Lattice constant c, by material and method

NdZnPO (R-3m). Measurements give 30.975 Å (single crystal, single-crystal X-ray diffraction) and 30.955 Å (trigonal rhombohedral bilayer triangular lattice, hexagonal setting, X-ray diffraction). Calculations give 30.36 Å with GGA-PBEsol.

NdB4 (P4/mbm). Measurements give 4.102 Å (tetragonal). Calculations give 4.106 Å with HSE, 4.111 Å with optB86b-vdW, 4.066 Å with HSE06+D3, 4.113 Å with r2SCAN+rVV10, 4.105 Å with PBE0, 4.123 Å with BEEF-vdW, 4.118 Å with r²SCAN and 4.119 Å with GGA-PBE.

H2ZnO2 (P-3m1). Experiment gives 4.714 Å (CdI2 type (C6), high-pressure form, synthesised above 120 kbar at 400 C, X-ray powder diffraction), 4.645 Å (brucite type) and 4.65 Å (trigonal C6 type, high-pressure form). Calculations give 4.507 Å with r2SCAN+D3(BJ) and 4.546 Å with PBE+D3(BJ).

BaCdPF (P4/nmm). Measurements give 9.493 Å (powder). Calculations give 9.402 Å with GGA-PBEsol, 9.527 Å with r²SCAN and 9.213 Å with DFT-LDA.